Simulation summary

| Compound | Symmetry | Case | Theory | Result | measured |
|---|---|---|---|---|---|
| tetragonal SiS₂ | No. 122 | +0.75% [110] uniaxial strain | DFT-r2SCAN | cell parameter a 5.568 Å; lattice parameter c 8.656 Å; calculated density 2.282 g cm⁻³; average nearest-neighbor distance 2.136 Å; shortest center-to-vertex distance in the Si coordination polyhedron 2.136 Å; longest Si bond length in the first coordination shell 2.136 Å | unstrained SiS2 (I-42d): a = 5.42, c = 8.718 Å (X-ray diffraction); unstrained SiS2 (Ibam): density = 2020 kg/m³ (298 K) |
| MgSc₃O | No. 221 | - | DFT-r2SCAN | cell parameter a 4.479 Å; calculated density 3.237 g cm⁻³; average nearest-neighbor distance 2.425 Å | - |
| NaLa₂NbO₆ | No. 146 | - | DFT-r2SCAN | cell parameter a 5.851 Å; lattice parameter c 14.26 Å; calculated density 5.772 g cm⁻³; average nearest-neighbor distance 2.097 Å; mean interatomic distance between lanthanum and its 6 nearest neighbouring atoms 2.476 Å | - |
| Ga₄Al₃PAs₆ | No. 160 | - | DFT-HSE06 | cell parameter a 3.997 Å; lattice parameter c 68.53 Å; calculated density 4.415 g cm⁻³; average nearest-neighbor distance 2.439 Å; shortest center-to-vertex distance in the Ga coordination polyhedron 2.377 Å; longest Ga bond length in the first coordination shell 2.464 Å | - |
| HgCdS₂ | No. 8 | - | DFT-r2SCAN | cell parameter a 13.85 Å; b-axis lattice constant 4.179 Å; lattice parameter c 7.217 Å; calculated density 6.091 g cm⁻³; average nearest-neighbor distance 2.549 Å; ∠(a, c) of the conventional cell 100.1 ° | - |
| Ti₄CN₂O | No. 10 | - | DFT-r2SCAN | cell parameter a 5.212 Å; b-axis lattice constant 3.011 Å; lattice parameter c 5.252 Å; calculated density 5.288 g cm⁻³; average nearest-neighbor distance 2.100 Å; ∠(a, c) of the conventional cell 109.5 ° | - |
| alpha-SnTe | - | - | DFT-PBEsol | cell parameter a 4.446 Å; lattice parameter c 10.90 Å; calculated density 6.575 g cm⁻³; average nearest-neighbor distance 3.119 Å | SnTe (β, cubic, Fm-3m): density = 6.445 g/cm³ |
| Mg₅Y | No. 10 | - | DFT-PBEsol | cell parameter a 4.564 Å; b-axis lattice constant 4.757 Å; lattice parameter c 7.013 Å; calculated density 2.425 g cm⁻³; average nearest-neighbor distance 3.135 Å; mean interatomic distance between yttrium and its 12 nearest neighbouring atoms 3.266 Å | - |
| HfSnO₄ | No. 47 | - | DFT-r2SCAN | cell parameter a 3.202 Å; b-axis lattice constant 6.782 Å; lattice parameter c 6.791 Å; calculated density 8.134 g cm⁻³; average nearest-neighbor distance 2.072 Å | - |
| wurtsalt ZnZrN₂ | - | - | DFT-r2SCAN | cell parameter a 3.281 Å; lattice parameter c 5.283 Å; calculated density 6.225 g cm⁻³; average nearest-neighbor distance 2.039 Å; shortest center-to-vertex distance in the Zr coordination polyhedron 2.132 Å; longest Zr bond length in the first coordination shell 2.333 Å | - |
| GdFe₂Si₂ | No. 139 | - | DFT-PBEsol | cell parameter a 3.928 Å; lattice parameter c 9.485 Å; calculated density 7.379 g cm⁻³; average nearest-neighbor distance 2.408 Å | - |
| ZrW₂S₅Se | No. 8 | pressure: 4.5 GPa | r2SCAN+rVV10 | cell parameter a 12.91 Å; b-axis lattice constant 3.296 Å; lattice parameter c 8.253 Å; calculated density 6.929 g cm⁻³; average nearest-neighbor distance 2.439 Å; shortest center-to-vertex distance in the Zr coordination polyhedron 2.447 Å | - |
| GaAlN₂ | No. 31 | -3% isotropic strain within the (001) plane | DFT-r2SCAN | cell parameter a 3.051 Å; b-axis lattice constant 5.286 Å; lattice parameter c 5.165 Å; calculated density 4.973 g cm⁻³; average nearest-neighbor distance 1.865 Å; shortest center-to-vertex distance in the Ga coordination polyhedron 1.904 Å | - |
| ZrSn₂Se₄Te₂ | No. 156 | -0.75% isotropic strain within the (0001) plane | r2SCAN+D3(BJ) | cell parameter a 3.858 Å; lattice parameter c 19.33 Å; calculated density 5.998 g cm⁻³; average nearest-neighbor distance 2.753 Å; shortest center-to-vertex distance in the Se coordination polyhedron 2.679 Å; longest Se bond length in the first coordination shell 2.725 Å | - |
| MnAlSi | No. 129 | - | DFT-r2SCAN | cell parameter a 3.781 Å; lattice parameter c 5.848 Å; calculated density 4.370 g cm⁻³; average nearest-neighbor distance 2.457 Å; mean interatomic distance between silicon and its 9 nearest neighbouring atoms 2.557 Å | - |
| Fr₂PdH₆ | No. 225 | pressure: 3 GPa | DFT-r2SCAN | cell parameter a 8.694 Å; calculated density 5.645 g cm⁻³; average nearest-neighbor distance 1.957 Å | - |